DFT results

Crystal & Symmetry & System & expt. & Theory & Remark & Result \\
\hline
C4H4GaI3N2 & P-1 & -1.6% biaxial strain in the (001) plane & - & rVV10 & doubtful & mean electron effective mass 6.63 m_e \\
chalcopyrite copper gallium ditelluride & I-42d, no. 122 & - & band gap = 1.24 eV (300 K, p-type) & LDA & - & calculated smallest direct gap 0.389 eV \\
LaGaN$_2$ & P3$_1$21, no. 152 & - & - & r²SCAN & - & mean electron effective mass 0.92 m_e \\
VSnPtSe$_6$ & Cm, no. 8 & ↑↓↑↓ spin stacking of (010) planes & - & rVV10 & - & density of states within about 0.4 eV of the Fermi level 0.535 states/eV per atom; largest spin moment on one atom 1.329 μB; energy relative to the ferromagnetic start 10.54 meV per V atom \\
thortveitite (scandium pyrosilicate) & C2/m, no. 12 & pressure: 10 GPa & Sc2Si2O7 (C2/m) at ambient pressure: volume = 11.47 Å³/atom (diffraction) & r²SCAN & - & volume 11 Å³/atom \\
NbSiSe & P4/nmm, no. 129 & +1.6% (001) biaxial strain & - & r2SCAN+D3(BJ) & - & volume 18 Å³/atom \\
zinc-blende cadmium(II) selenide & F-43m, no. 216 & under uniaxial strain of +0.75% in the [111] direction & unstrained CdSe (P63mc): volume = 28.05 Å³/atom (diffraction) & PET-OMAD-S (machine-learned potential) & - & volume 28 Å³/atom \\
Y$_3$AlO$_6$ & R3, no. 146 & pressure: 9 GPa & - & r²SCAN & - & volume 12 Å³/atom \\
PbClI & Pnma & - & - & r2SCAN+rVV10 & doubtful & mean electron effective mass 0.40 m_e \\
Ba$_2$ZnSO$_6$ & R-3m, no. 166 & - & - & PET-MAD-S 1.6 (machine-learned potential) & - & elastic constant C44 55.67 GPa; Poisson's ratio (Hill average) 0.266; longitudinal speed of sound in a polycrystal 5.859 km/s; transverse speed of sound in a polycrystal 3.306 km/s; elastic Debye temperature 473.4 K \\
Mg4Pd3Zn & R-3m & - & - & r²SCAN & - & elastic constant C33 172.5 GPa; elastic constant C44 29.91 GPa; Poisson's ratio (Hill average) 0.340; longitudinal speed of sound in a polycrystal 4.645 km/s; transverse speed of sound in a polycrystal 2.289 km/s; elastic Debye temperature 303.3 K \\
SnPbGe4Si10 & Amm2 & -0.75% biaxial strain in the (010) plane & - & PBEsol & - & energy relative to the unstrained cell 1.421 meV/atom; mean in-plane stress, positive in tension -1.302 GPa \\
TaNbRu$_3$ & Cmcm, no. 63 & - & - & PBEsol & - & density of states within about 0.4 eV of the Fermi level 0.739 states/eV per atom \\
Rh$_{21}$B$_6$Sn$_2$ & Fm-3m, no. 225 & - & - & r²SCAN & - & density 11.16 g/cm³; mean distance to the nearest neighbour 2.291 Å; lattice constant a 11.36 Å; mean distance from the Rh site to its first shell of neighbours 2.339 Å \\
C4H4As8 & P21/c & - & - & PBEsol+D3(BJ) & doubtful: it includes the strain energy of another functional's geometry & formation energy 0.3 eV/atom \\
PoCl$_2$ & Fm-3m, no. 225 & - & - & r²SCAN & - & density of states within about 0.2 eV of the Fermi level 1.093 states/eV per atom; mean Fermi velocity 4.397 10⁵ m/s; energy relative to the P4/mmm structure 192.9 meV/atom \\